{"formula": "Heusler Cu2HfAl", "sg": "Fm-3m", "xc": "the Boltzmann equation for a metal (on r2SCAN's electron-phonon coupling, with PBEsol's spin-orbit correction)", "conduction-electron mean free path at 300 K calculated with r2SCAN plus any correction for spin-orbit interaction [nm]": 9.1, "ρph(300 K) from r2SCAN with any SOC correction [micro-ohm cm]": 13.12, "electrical resistivity of a square nanowire 8 nm wide at 300 K (r2SCAN, with any SOC correction) [micro-ohm cm]": 22.7, "τ_Drude(300 K) [fs]": 11.05, "ρ_max/ρ_min over directions (r2SCAN, SOC-corrected where applicable)": 1.00, "ρph(300 K) along the best-conducting direction (r2SCAN, SOC-corrected where applicable) [micro-ohm cm]": 13.12}
{"formula": "Cd4TeSe3", "sg": "P-43m", "xc": "r2SCAN+rVV10", "formation energy [eV/atom]": -0.66}
{"formula": "BaIn4Te7", "sg": "Pmn2_1", "xc": "r2SCAN+rVV10", "formation energy [eV/atom]": -0.69}
{"formula": "BiInO4", "sg": "P2/c", "xc": "r²SCAN", "formation energy [eV/atom]": -1.30}
{"formula": "Co21In2B6", "sg": "Fm-3m", "xc": "r²SCAN", "maximum atomic magnetic moment μ_max [Bohr magnetons]": 2.14, "μ0M [T]": 1.15, "absolute spin polarisation at the Fermi level [%]": 50, "energy of the lowest non-ferromagnetic order relative to the ferromagnetic state [meV per magnetic atom]": 36}
{"formula": "MgMo2O4", "sg": "Fd-3m", "case": "temperature: 300, mass of: Mg, mass: 40.1", "xc": "Boltzmann equation in r2SCAN+U, with Mg's mass set to 40.1", "mean fractional linewidth ⟨Γ/ω⟩ at T = 300 K from the phonon BTE (r2SCAN+U, one element assigned a different mass) [%]": 0.80, "fraction of κL due to wave-like tunneling at 300 K from the r2SCAN+U Boltzmann transport equation with one element's atomic mass altered [%]": 1.00, "τ_4ph⁻¹/τ_tot⁻¹ of heat-carrying modes (300 K, BTE, r²SCAN+U, modified mass for one element) [%]": 18.0, "phonon mean free path at 50% cumulative lattice thermal conductivity at 300 K (BTE, r2SCAN+U, one element's mass changed) [nm]": 171.0}
{"formula": "Zn3MnFe8O16", "sg": "P-4m2", "xc": "r2SCAN+U", "maximum atomic magnetic moment μ_max [Bohr magnetons]": 4.01, "μ0M [T]": 0.00, "energy of the lowest non-ferromagnetic order relative to the ferromagnetic state [meV per magnetic atom]": -64}
{"formula": "SmAgIn2", "sg": "I4/mmm", "xc": "r²SCAN", "ρ_calc [g cm⁻³]": 8.57, "energy relative to competing phases [meV/atom]": 8, "electronic DOS g(EF) [per eV per atom]": 0.33}
{"formula": "cubic pyrochlore Cd2Nb2O7", "measured": "volume 12.67 Å³/atom (diffraction)", "xc": "r²SCAN", "cell volume per atom [Å³ per atom]": 12.7}
{"formula": "As2TeS2", "sg": "C2/m", "xc": "r2SCAN+rVV10", "computed E_gap [eV]": 1.06}
{"formula": "Cd6SnO8", "sg": "Fm-3m", "xc": "r²SCAN", "formation energy [eV/atom]": -1.38}
{"formula": "ZnMnSi2O6", "sg": "C2/c", "xc": "r²SCAN", "frequency of the lowest Γ-point optical mode [cm⁻¹]": 103}
{"formula": "Sb2O2Se", "sg": "I4/mmm", "xc": "r²SCAN", "cell volume per atom [Å³ per atom]": 17.0}
{"formula": "Pb3GeO8", "sg": "Immm", "xc": "r2SCAN, quasi-harmonic to first order", "average linear CTE at 300 K (r2SCAN) [×10⁻⁶ K⁻¹]": 6.8, "r²SCAN mean coefficient of linear thermal expansion (CLTE) between 300 and 1000 K [×10⁻⁶ K⁻¹]": 8.3, "r2SCAN-calculated mean Grüneisen constant at 300 K": 1.12, "(∂P/∂T)_V at 300 K (r2SCAN) [MPa/K]": 2.87, "αa (300 K, r2SCAN) [×10⁻⁶ K⁻¹]": 3.5, "axial thermal expansivity along b at T = 300 K from r²SCAN [×10⁻⁶ K⁻¹]": 7.7}
{"formula": "CuIn3Se5", "sg": "P1", "xc": "Slack's formula on r2SCAN's elastic constants", "κ_lat at 300 K from Slack's equation [W/mK]": 1.9}
{"formula": "Sr3GeBr2", "sg": "C2/m", "case": "temperature: 300, mass of: Br, mass: 20.0", "xc": "Boltzmann equation in r2SCAN, with Br's mass set to 20", "r2SCAN Boltzmann-transport lattice thermal conductivity κ_lat at 300 K, averaged over x, y and z, with the mass of one element artificially changed [W/mK]": 0.62, "phonon thermal conductivity κph in the highest-κ direction at 300 K, from the Boltzmann equation with r2SCAN and a modified mass for one element [W/mK]": 0.76, "minimum over directions of the lattice thermal conductivity κl at 300 K from r2SCAN Boltzmann transport with mass substitution on one element [W/mK]": 0.47, "lattice thermal conductivity anisotropy κ_max/κ_min at 300 K with one element's mass changed (BTE, r2SCAN)": 1.62, "κ_lat (avg., isotopically pure, 300 K, r2SCAN-BTE, mass of one element modified) [W/mK]": 0.62, "mean relative phonon linewidth at 300 K (BTE, r2SCAN, one element's mass changed) [%]": 7.70}
{"formula": "YBi3O6", "sg": "R-3", "xc": "a photodiode's simulation (drift-diffusion, with HSE06's gap and carriers and r2SCAN's spectrum)", "bandwidth-efficiency product [GHz]": 0.00, "quantum efficiency at a wavelength of 850 nm [%]": 0.00}
{"formula": "LaGaTe2", "sg": "P2_1/m", "xc": "phonons at Γ and the response to a field (r2SCAN)", "relative permittivity εr (static, AMSET input)": 31.8, "effective polar phonon frequency in energy units [meV]": 17}
{"formula": "RbLiZn2O3", "sg": "P42/mnm", "xc": "HSE06", "computed E_gap [eV]": 3.65}
{"formula": "Zn2TeSe", "sg": "R3m", "measured": "ZnSe0.5Te0.5 (alloy, F-43m): band gap 2.3 eV", "xc": "G0W0 with spin-orbit coupling", "computed E_gap [eV]": 1.63}
{"formula": "SbSeBr", "sg": "Pnma", "measured": "density 5.57 g/cm³ (298 K, X-ray)", "xc": "rev-vdW-DF2", "ρ_calc [g cm⁻³]": 5.37, "energy relative to competing phases [meV/atom]": -39}
{"formula": "chalcopyrite-type ZnSiP2", "xc": "HSE06", "hole Fermi surface complexity factor (HSE06)": 1.1, "HSE06 hole effective mass along the lightest direction [m_e]": 0.42, "mh* in the heaviest direction (HSE06) [m_e]": 0.50, "min[E_VB1(k) − E_VB2(k)] for the top two valence bands near the VBM (HSE06) [eV]": 0.07, "assured HSE06 complexity factor for holes": 1.1, "assured DOS mass md* for holes from HSE06 [m_e]": 0.51}
{"formula": "CsLiZnS2", "sg": "I-4m2", "xc": "r2SCAN+rVV10", "total magnetic moment per atom [Bohr magnetons per atom]": 0.00}
{"formula": "Ca2CuO2Cl", "sg": "R-3m", "xc": "optB86b-vdW", "total magnetic moment per atom [Bohr magnetons per atom]": 0.00}
{"formula": "LaAsP4", "sg": "P2_1/m", "xc": "HSE06", "computed E_gap [eV]": 0.61}
{"formula": "In3AsS3", "sg": "R3m", "case": "(21-31)-oriented surface", "xc": "r2SCAN+rVV10", "surface energy σ [J m-2]": 0.39}
{"formula": "Sr2CdP2", "sg": "Cmc2_1", "xc": "r2SCAN+rVV10", "maximum directional lattice thermal conductivity at 300 K from the Boltzmann transport equation with r2SCAN [W/mK]": 3.80, "κL enhancement of the isotopically pure crystal over natural abundance at 300 K in r2SCAN with van der Waals interactions [%]": 0.8}
{"formula": "La3CdO", "sg": "Pm-3m", "xc": "r²SCAN", "ρ_calc [g cm⁻³]": 6.90, "energy relative to competing phases [meV/atom]": -31, "E_coh [eV/atom]": 4.56, "electronic DOS g(EF) [per eV per atom]": 0.66}
{"formula": "Cs4Rb2O", "sg": "P2_1/m", "case": "(10-1)-oriented surface", "xc": "r²SCAN", "workfunction [eV]": 1.93}
{"formula": "La3PbC", "sg": "Pm-3m", "xc": "r²SCAN", "bulk elastic modulus [GPa]": 64}
{"formula": "BeSiSb2", "sg": "I-42d", "xc": "PBEsol, with HSE06's band energies", "weighted hole mobility μ(m*_DOS/me)^(3/2) [cm2/V·s]": 400, "basal-plane hole mobility (tetragonal, trigonal or hexagonal crystal) [cm2/V·s]": 1600, "electron mobility μn parallel to c (tetragonal, trigonal or hexagonal symmetry) [cm2/V·s]": 410, "ambipolar mobility μa [cm2/V·s]": 904}
{"formula": "ScNi2Al", "sg": "Fm-3m", "xc": "r2SCAN+rVV10", "formation energy [eV/atom]": -0.62}